DFT results

With r2SCAN, we obtain for AlRu4MgRbAs3 (space group I4/mmm) a formation energy per atom of -0.41 eV atom⁻¹.

Calculations on Na2RuTaO6 (space group Fm-3m) with r2SCAN yield a formation energy per atom of -2.12 eV atom⁻¹.

Calculations on KMgP (space group P4/nmm) with HSEsol yield a formation energy per atom of -0.74 eV atom⁻¹.

As measured, Ba5Si3 (P4/ncc) has a formation enthalpy of -339.2 kJ/mol (powder, Knudsen effusion vapour pressures). With PBE, we obtain for Ba5Si3 (space group I4/mcm) a formation energy per atom of -0.35 eV atom⁻¹.

When SrO (Fm-3m) is measured, the formation enthalpy is -592 kJ/mol (298 K, Kubaschewski thermochemical tables). Calculations on SrO (space group P6_3/mmc) with r2SCAN yield a formation energy per atom of -2.89 eV atom⁻¹.

Calculations on MnKAs (space group P4/nmm) with PBE yield a formation energy per atom of -0.38 eV atom⁻¹.

With PBE, we obtain for SnNb4Ti3 (space group Im-3m) a formation energy per atom of 0.02 eV atom⁻¹.

With r²SCAN+U, we obtain for CuCoF6 (space group C2/m) a formation energy per atom of -1.89 eV atom⁻¹.